cobalt mononitride (F4̄3m) by r2SCAN → density 6.447 g/cm³, nearest-neighbor distance averaged over all atoms 1.827 angstrom, unit-cell edge length a 4.220 angstrom, mean Co-site bond distance (CN = 4) 1.827 angstrom [expt.: a = 4.28 Å (zinc blende)]
HfSnS2Se2 (Cm) by r2SCAN+D3(BJ) → density 5.847 g/cm³, nearest-neighbor distance averaged over all atoms 2.589 angstrom, unit-cell edge length a 13.66 angstrom, lattice parameter b 3.710 angstrom, unit-cell parameter c 6.498 angstrom, interaxial angle β in the conventional cell 116.4 deg
TaMoRu3Rh3 (P-6m2) by r2SCAN → density 12.99 g/cm³, nearest-neighbor distance averaged over all atoms 2.694 angstrom, unit-cell edge length a 5.478 angstrom, unit-cell parameter c 4.373 angstrom, mean Rh-site bond distance (CN = 12) 2.718 angstrom
Sc₂TiRuAl₂ (I4mm) by r2SCAN → density 4.710 g/cm³, nearest-neighbor distance averaged over all atoms 2.763 angstrom, unit-cell edge length a 4.584 angstrom, unit-cell parameter c 19.65 angstrom, mean interatomic distance between scandium and its 14 nearest neighbouring atoms 3.011 angstrom, mean interatomic distance between titanium and its 14 nearest neighbouring atoms 2.993 angstrom
Ca₂LaFeO₆ (Fm3̄m) by HSE06 (remark: not the ground state) → density 4.515 g/cm³, nearest-neighbor distance averaged over all atoms 2.082 angstrom, unit-cell edge length a 8.172 angstrom, mean Ca-site bond distance (CN = 12) 2.897 angstrom
HgGa₄P₄Se (R3m) by r2SCAN → density 5.226 g/cm³, nearest-neighbor distance averaged over all atoms 2.380 angstrom, unit-cell edge length a 3.904 angstrom, unit-cell parameter c 49.27 angstrom, mean P-site bond distance (CN = 4) 2.380 angstrom
CsRb₃AuI₂Cl (Pm) by r2SCAN → density 3.914 g/cm³, nearest-neighbor distance averaged over all atoms 3.495 angstrom, unit-cell edge length a 8.807 angstrom, lattice parameter b 5.069 angstrom, unit-cell parameter c 8.819 angstrom, interaxial angle β in the conventional cell 109.3 deg
Ag₃InCu₂Sn₂ (Amm2) by PBEsol → density 9.253 g/cm³, nearest-neighbor distance averaged over all atoms 2.760 angstrom, unit-cell edge length a 4.599 angstrom, lattice parameter b 6.327 angstrom, unit-cell parameter c 9.905 angstrom, mean In-site bond distance (CN = 12) 2.957 angstrom
ZnYScAl (F4̄3m) by r2SCAN → density 4.466 g/cm³, nearest-neighbor distance averaged over all atoms 3.012 angstrom, unit-cell edge length a 6.955 angstrom, mean Zn-site bond distance (CN = 8) 3.012 angstrom
RuCu₃Al₄ (P4/mmm) by r2SCAN → density 6.360 g/cm³, nearest-neighbor distance averaged over all atoms 2.554 angstrom, unit-cell edge length a 3.043 angstrom, unit-cell parameter c 11.27 angstrom, mean Cu-site bond distance (CN = 14) 2.744 angstrom
Sc₂GaZr₃N₆ (C2/m) by r2SCAN → density 6.216 g/cm³, nearest-neighbor distance averaged over all atoms 2.221 angstrom, unit-cell edge length a 10.10 angstrom, lattice parameter b 4.526 angstrom, unit-cell parameter c 6.370 angstrom, interaxial angle β in the conventional cell 108.3 deg
Ba₃NF₃ (Pm3̄m) by r2SCAN → density 4.785 g/cm³, nearest-neighbor distance averaged over all atoms 2.757 angstrom, unit-cell edge length a 5.513 angstrom, mean Ba-site bond distance (CN = 6) 2.757 angstrom
K₃AlP₂ (Ibam) by r2SCAN → density 1.974 g/cm³, nearest-neighbor distance averaged over all atoms 2.816 angstrom, unit-cell edge length a 7.678 angstrom, lattice parameter b 14.11 angstrom, unit-cell parameter c 6.406 angstrom, mean radius of the first coordination shell around the potassium site 3.451 angstrom
Zn₄SnS₃Se₂ (Imm2) by PBEsol → density 5.793 g/cm³, nearest-neighbor distance averaged over all atoms 2.565 angstrom, unit-cell edge length a 3.714 angstrom, lattice parameter b 5.266 angstrom, unit-cell parameter c 18.59 angstrom, mean Zn-site bond distance (CN = 6) 2.610 angstrom
AlMo5 (Cmmm) by r2SCAN → density 9.062 g/cm³, nearest-neighbor distance averaged over all atoms 2.651 angstrom, unit-cell edge length a 3.161 angstrom, lattice parameter b 13.26 angstrom, unit-cell parameter c 4.432 angstrom, mean Al-site bond distance (CN = 8) 2.747 angstrom
KC (P-62m) by r2SCAN → density 1.786 g/cm³, nearest-neighbor distance averaged over all atoms 2.153 angstrom, unit-cell edge length a 7.701 angstrom, unit-cell parameter c 5.550 angstrom, mean K-site bond distance (CN = 6) 3.062 angstrom [expt.: KC (I41/acd): density 1.62 g/cm³ (X-ray)]
ScGaO₃ (Pcca) by r2SCAN → density 4.659 g/cm³, nearest-neighbor distance averaged over all atoms 1.863 angstrom, unit-cell edge length a 5.127 angstrom, lattice parameter b 4.934 angstrom, unit-cell parameter c 9.168 angstrom, mean Sc-site bond distance (CN = 4) 2.059 angstrom
Na₂CdSiS₂Se₂ (Fmm2) by r2SCAN → density 3.253 g/cm³, nearest-neighbor distance averaged over all atoms 2.378 angstrom, unit-cell edge length a 7.880 angstrom, lattice parameter b 8.118 angstrom, unit-cell parameter c 13.04 angstrom, mean Cd-site bond distance (CN = 4) 2.637 angstrom
HgBiOSe (C2) by r2SCAN → density 9.247 g/cm³, nearest-neighbor distance averaged over all atoms 2.396 angstrom, unit-cell edge length a 5.593 angstrom, lattice parameter b 5.589 angstrom, unit-cell parameter c 11.83 angstrom, interaxial angle β in the conventional cell 101.5 deg
MgMnSe2 (Cm) by r2SCAN (remark: not the ground state) → density 3.792 g/cm³, nearest-neighbor distance averaged over all atoms 2.556 angstrom, unit-cell edge length a 13.90 angstrom, lattice parameter b 4.196 angstrom, unit-cell parameter c 7.236 angstrom, interaxial angle β in the conventional cell 100.0 deg
Cs₂PbS₂O₈ (R3̄m) by r2SCAN → density 5.052 g/cm³, nearest-neighbor distance averaged over all atoms 1.793 angstrom, unit-cell edge length a 5.714 angstrom, mean interatomic distance between sulfur and its 4 nearest neighbouring atoms 1.487 angstrom
MnV2O4 (Fd-3m) by r2SCAN (remark: not the ground state) → density 4.794 g/cm³, nearest-neighbor distance averaged over all atoms 2.017 angstrom, unit-cell edge length a 8.489 angstrom, mean Mn-site bond distance (CN = 4) 2.013 angstrom [expt.: density 4.76 g/cm³ (cubic spinel, pycnometry), a = 8.521 Å (powder XRD)]
Mg₃Y₂Zr (P4/mmm) by r2SCAN → density 3.694 g/cm³, nearest-neighbor distance averaged over all atoms 3.182 angstrom, unit-cell edge length a 3.659 angstrom, unit-cell parameter c 11.48 angstrom, mean Zr-site bond distance (CN = 8) 3.086 angstrom
CuAgBi₂O₄ (C2/m) by HSE06 → density 7.549 g/cm³, nearest-neighbor distance averaged over all atoms 1.986 angstrom, unit-cell edge length a 11.68 angstrom, lattice parameter b 3.559 angstrom, unit-cell parameter c 6.950 angstrom, interaxial angle β in the conventional cell 95.61 deg
AlNi (R3̄m) by r2SCAN → density 5.829 g/cm³, nearest-neighbor distance averaged over all atoms 2.486 angstrom, unit-cell edge length a 2.696 angstrom, unit-cell parameter c 11.63 angstrom, mean Al-site bond distance (CN = 12) 2.591 angstrom [expt.: AlNi (B2, Pm-3m): density 5.9 g/cm³ (approximate)]
ScCo₃B (Pm3̄m) by r2SCAN → density 6.892 g/cm³, nearest-neighbor distance averaged over all atoms 2.072 angstrom, unit-cell edge length a 3.827 angstrom, mean Sc-site bond distance (CN = 12) 2.706 angstrom
B19 TiNi (Pmma) by r2SCAN → density 6.607 g/cm³, nearest-neighbor distance averaged over all atoms 2.527 angstrom, unit-cell edge length a 4.086 angstrom, lattice parameter b 2.858 angstrom, unit-cell parameter c 4.587 angstrom, mean Ni-site bond distance (CN = 12) 2.659 angstrom [expt.: TiNi (phase not stated): density 6.5 g/cm³ (296 K, Nitinol 55, 55 wt% Ni)]
Na2LiP (P63/mmc) by PBEsol → density 1.753 g/cm³, nearest-neighbor distance averaged over all atoms 2.776 angstrom, unit-cell edge length a 4.533 angstrom, unit-cell parameter c 8.933 angstrom, mean P-site bond distance (CN = 11) 2.896 angstrom
V₁₀NiPt (P1̄) by r2SCAN → density 8.061 g/cm³, nearest-neighbor distance averaged over all atoms 2.541 angstrom, unit-cell edge length a 4.906 angstrom, lattice parameter b 6.054 angstrom, unit-cell parameter c 6.405 angstrom, mean interatomic distance between platinum and its 14 nearest neighbouring atoms 2.763 angstrom
La₂GaSi₂ (P4/mbm) by r2SCAN → density 5.474 g/cm³, nearest-neighbor distance averaged over all atoms 2.779 angstrom, unit-cell edge length a 7.395 angstrom, unit-cell parameter c 4.478 angstrom, mean La-site bond distance (CN = 15) 3.471 angstrom
Ti₅CuAl₄ (P4/mmm) by r2SCAN → density 4.362 g/cm³, nearest-neighbor distance averaged over all atoms 2.771 angstrom, unit-cell edge length a 2.809 angstrom, unit-cell parameter c 19.82 angstrom, mean radius of the first coordination shell around the titanium site 2.939 angstrom
Ti4Co2AlGa5 (I4mm) by r2SCAN → density 6.665 g/cm³, nearest-neighbor distance averaged over all atoms 2.614 angstrom, unit-cell edge length a 4.010 angstrom, unit-cell parameter c 21.23 angstrom, mean interatomic distance between aluminum and its 4 nearest neighbouring atoms 2.433 angstrom, mean interatomic distance between gallium and its 4 nearest neighbouring atoms 2.601 angstrom